Q: What does HSE06 give for NaHS (I4/m) (-2.4% biaxial strain in the (001) plane)?
A: The calculated smallest direct gap is 3.945 eV.

Q: What does DD-r2SCANH give for F3HgIn (Pm-3m, no. 221)?
A: The calculated smallest direct gap is 5.012 eV.

Task: estimate the HSE06 result for CdTe3Zn2 (Cmc2_1, no. 36).
Answer: calculated smallest direct gap 1.935 eV and hole mass (harmonic mean over directions) 0.281 m_e

Q: What does HSE06 give for SiC (P-6m2)?
A: The calculated smallest direct gap is 2.814 eV.
Experimentally, SiC (3C, F-43m) has a smallest direct gap of 6.0 eV (298 K).

Task: estimate the LDA result for ScY4N5 (I4/m) (remark: doubtful: the gap is so narrow that the bands may be crossed or inverted).
Answer: calculated smallest direct gap 0.490 eV

Task: estimate the HSE06 result for strontium orthosilicate (I4/mmm, no. 139).
Answer: calculated smallest direct gap 6.272 eV

Task: estimate the r2SCAN result for Al5GaP6 (C222, no. 21).
Answer: calculated smallest direct gap 1.931 eV

Task: estimate the DD-r2SCANH result for BrF3PdRbTl (Pm, no. 6) (+1% (001) biaxial strain).
Answer: calculated smallest direct gap 4.553 eV

Task: estimate the HSE06 result for wurtzite beryllia (+2% axial strain along [1-100] at fixed cross-section).
Answer: calculated smallest direct gap 9.332 eV
In experiments on unstrained BeO (bromellite, P63mc), the band gap is 10.2 eV.

Q: What does HSE06 give for palladium(II) sulfate (C2/c, no. 15)?
A: The calculated smallest direct gap is 3.223 eV.

Task: estimate the RS-DDH result for MgSe3Zn2 (I-4m2, no. 119) (remark: doubtful: the result may have an error that comes from the set-up or the analysis).
Answer: calculated smallest direct gap 2.789 eV

Q: What does HSE06 give for KCaI2Br (P1) (+3% biaxial strain in the (001) plane, other dimensions held)?
A: The calculated smallest direct gap is 4.909 eV.

Q: What does HSE12 give for NaMgSb (P4/nmm)?
A: The calculated smallest direct gap is 1.935 eV.

Task: estimate the rev-vdW-DF2 result for 2H-tungsten telluride.
Answer: calculated smallest direct gap 0.976 eV

Task: estimate the LDA result for Ge3Si7 (R3m, no. 160).
Answer: calculated smallest direct gap 1.058 eV

Q: What does r2SCAN+D3(BJ)-ATM give for cubic calcium tin oxide?
A: The calculated smallest direct gap is 3.712 eV.

Task: estimate the HSE06 result for Al2AsInP2 (I-4m2, no. 119) (-2.4% [110] uniaxial strain).
Answer: calculated smallest direct gap 2.455 eV

Task: estimate the TASK result for CdGa4P4Se (R3m, no. 160) (lattice parameters set to CdGa4As4Se values).
Answer: calculated smallest direct gap 1.741 eV

Q: What does GW (G0W0@r2SCAN) give for HgMgSe2 (P2_1/m, no. 11)?
A: The calculated smallest direct gap is 1.539 eV.

Q: What does DD-RSH-CAM give for Be2LiNaSb2 (P-3m1, no. 164) (+3.6% [11-20] uniaxial strain)?
A: The calculated smallest direct gap is 1.684 eV.

Q: What does DSH give for CaCd2P2 (P-3m1, no. 164)?
A: The calculated smallest direct gap is 1.486 eV.
As measured, CaCd2P2 (P-3m1) has a band gap of 1.58 eV (powder, photoluminescence).

Q: What does DD-r2SCANH give for Br6Ca2Pb (C2/m, no. 12)?
A: The calculated smallest direct gap is 5.538 eV.

Q: What does vdW-DF-cx give for WMoS4 (P-6m2) (+3% biaxial strain in the (0001) plane)?
A: The calculated smallest direct gap is 1.244 eV.
In experiments on unstrained Mo0.5W0.5S2 (alloy, 2H, P63/mmc), the smallest direct gap is 1.94 eV (80 K, reflectance spectroscopy).

Q: What does LDA give for AlN3Sc2 (C2/m, no. 12) (shear strain of +0.75% between the [010] and [100] directions)?
A: The calculated smallest direct gap is 1.225 eV.